Calculated properties

Within HSE06@PBE, Zn2SnGeO6 (R3) (-2% biaxial strain in the (0001) plane) is found to have a calculated band gap E_g of 3.63 eV. TiHfN2 (P-6m2) (-3% isotropic strain within the (10-10) plane) was studied in PBE, where its magnetic moment equals 0.11 μ_B/atom. Within PBEsol, a nanosheet of chromium antimony trisulfide (CrSbS3) (biaxially strained in plane by -2.4%) is found to have a calculated band gap E_g of 0.00 eV. AlIn2ScO6 (P-6m2) was studied in MACE-MPA-0+D3(BJ) (machine-learned potential), where its E_f equals -2.60 eV/atom. Nb3HfO8 (Immm) (-0.8% isotropic strain within the (001) plane) was studied in r2SCAN, where its DOS within ~0.4 eV of E_F equals 0.401 states/eV per atom, its energy difference ΔE with respect to the unstrained lattice equals 2.925 meV per atom and its mean biaxial stress (tension positive) equals -4.944 GPa. Within r2SCAN, a sheet of GaTe (+1.5% uniaxial strain in its plane, at right angles to a shortest lattice vector) is found to have a valence band maximum below the vacuum level of 5.49 eV. Within HSE06@PBE, Mg2CaSb2 (P-3m1) ([11-20] axis strained uniaxially by -1%) is found to have a calculated smallest direct gap of 2.055 eV. palladium (Pd) was studied in GFN1-xTB (tight binding), where its mean atomic volume equals 15.8 Å³/atom. Experiment gives Pd (Fm-3m) a volume of 14.75 Å³/atom (diffraction).